Computed values

SnAuY (P6_3mc); r²SCAN+rVV10; particle elongation (Gibbs–Wulff construction): 1; ECS flatness: 1.18; weighted surface energy of the Wulff shape: 1.37 J m-2; formation energy of a 5 nm nanoparticle: -0.679 eV atom⁻¹; Wadell sphericity of the Wulff polyhedron: 0.96
CuNdO2 (R-3m); r2SCAN; average volume per atom: 17.2 Å³ per atom [experiment: volume = 16.99 Å³/atom (diffraction)]
Sn2Ca6NF (Fm-3m); HSE06; computed band-gap energy: 0.61 eV
Al5Sb3Te3 (Cm); derived from HSE06, and from the study of doping limits (r²SCAN+rVV10, against HSE06's band edges); separation of the n-type and p-type Fermi-level pinning energies: 1.02 eV
Co9Cu3O16 (C222); r2SCAN; average volume per atom: 9.2 Å³ per atom
Co2HfB2(112) slab (I4/mmm), spin-restricted; r2SCAN; electron work function: 4.69 eV
TaTi3C4 (Pm-3m); r2SCAN; formation energy per atom: -0.96 eV atom⁻¹
YSi3 (I4/mmm), (001) surface; r2SCAN; electron work function: 2.72 eV
CdMgTe2(100) slab (P-4m2); r²SCAN+rVV10; surface formation energy: 0.42 J m-2
Ni15Cu4Ga (P4/mmm); r2SCAN; formation energy per atom: -0.01 eV atom⁻¹
Rb2SnO3 (Cmcm); HSE06+D3; computed band-gap energy: 4.14 eV
C40 chromium disilicide (P6_222); r2SCAN; crystal density: 5.17 g/cc; energy relative to the most stable decomposition products: 21 meV per atom; atomization energy per atom: 4.52 eV atom⁻¹ [experiment: density = 5 g/cm³ (300 K)]
PtCs2As2(100) slab (Cmcm); r2SCAN; E_vac − E_VBM (semilocal DFT): 2.54 eV; semilocal EA: 1.45 eV
Re2B3(10-10) slab (P6_3/mmc); r2SCAN; surface formation energy: 3.37 J m-2
NbTl2CsS4 (I-42m); r²SCAN+rVV10; computed band-gap energy: 2.65 eV
lead(II) zirconate(100) slab (Amm2); the study of adsorption in HSE06+D4 (starting from r²SCAN's structures); energy change on hydrogen adsorption using the HSE06 hybrid functional with Grimme's D4 dispersion: -0.008 eV
PdCoHf2(001) slab (C2/m); RPA, on RPBE's structures; CO adsorption energy (RPA): -2.85 eV
ZnBa2O3 (C2/c), neutral O vacancy (V(O)); r2SCAN; E_vac (most electronegative element): 4.43 eV; change in total supercell magnetisation on introducing a vacancy: 0.00 μ_B
Pd6TiHf (P6_3/mmc), Cl in an interstitial position (Cl(i)); r2SCAN; Cl–host binding energy for a single guest atom: -3.08 eV; volume occupied by a single inserted Cl atom: 25.3 Å3; net cell magnetic moment change ΔM for one added Cl atom: 0.00 μ_B
Ga2SiTe (I-42d); r2SCAN; average volume per atom: 25.8 Å³ per atom
TiCu3 (Pmmn), (121) surface; r2SCAN; electron work function: 4.34 eV
Hf2PSe2 (R-3m); r²SCAN+D4; average volume per atom: 22.2 Å³ per atom
MgAl2O4 spinel (Fd-3m), gap: HSE06, wavelength: 589, thickness: 500; r²SCAN with independent particles and HSE06's gap; difference in optical absorption threshold between polarizations: 0.00 eV; α at λ = 589 nm: 0.00 per μm; photovoltaic efficiency limit for an absorber thickness of 500 nm: 0.0 %; ε_∞ (IPA): 2.78; ν_d: 79.2 [experiment: electronic permittivity = 3 (square of refractive index)]
ZrHfO (P2_1/c); r2SCAN; bulk modulus B_0: 177 GPa
La2Cu2Sn (P4/mbm), (110) surface; r2SCAN; surface formation energy: 0.97 J m-2
RuSi15C16 (Cm), wavelength: 450; HSE06 with independent particles, at long wavelengths; long-wavelength refractive index (HSE06-IPA): 2.66; HSE06 independent-particle birefringence in the long-wavelength limit: 0.021
RuMgO4 (P2/c); r²SCAN+rVV10; formation energy per atom: -1.66 eV atom⁻¹
TaLi5O5 (C2/m), Rh-on-Ta substitution (Rh(Ta)); the study of a defect (r²SCAN, along one configuration coordinate); FWHM of the defect emission band at 300 K: 0.70 eV; Huang-Rhys factor of the defect: 12.5
silver thioaluminate (P3m1); HSEsol; average volume per atom: 17.9 Å³ per atom [experiment: volume = 18.14 Å³/atom (diffraction)]
GaAsSe3 (Cmc21); HSE06; computed lowest direct bandgap: 1.94 eV; computed energy gap including spin-orbit interaction: 1.45 eV
Ag16Al15SbTe8Se24 (P1), (110) surface; r2SCAN; surface formation energy: 0.36 J m-2
La24In7SbO48 (Cm); HSEsol; formation energy per atom: -3.10 eV atom⁻¹